Computed values

DFT (PBEsol) run on Al2 Ir1 Ta1 in I-4m2, [110] axis strained uniaxially by -2.4% finished: volume = 14.9 Å³ per atom
GFN1-xTB (tight binding) run on Mo3 S8 Ta1 in Imm2, -0.75% equibiaxial strain in (010) (remark: doubtful: it relaxed to a cell whose proportions differ from the given one's by over 8%) finished: volume = 17.2 Å³ per atom
rev-vdW-DF2 run on α-PbO in P4/nmm finished: volume = 20.5 Å³ per atom; vs experimental value: volume 19.64 Å³/atom (2 K, diffraction)
MACE-MPA-0 (machine-learned potential) run on Be10 Cd1 O12 Zn1 in P1, +1% equibiaxial strain in (010) finished: volume = 8.3 Å³ per atom